First-principles data

copper nickel sulfide (Cu$_3$NiS$_4$) (#215) by DFT (r2SCAN) → density 4.17 g/cm³, cohesive energy 3.75 eV/atom, states at Fermi level 0.533 per eV per atom
Li$_2$MgGeO$_4$ (#20) by evGW0 → computed band gap 7.3 eV [experiment: Li2MgGeO4 (orthorhombic Pmn2_1, Pmn21): band gap = 5.47 eV (powder, 300 K, diffuse reflectance spectroscopy)]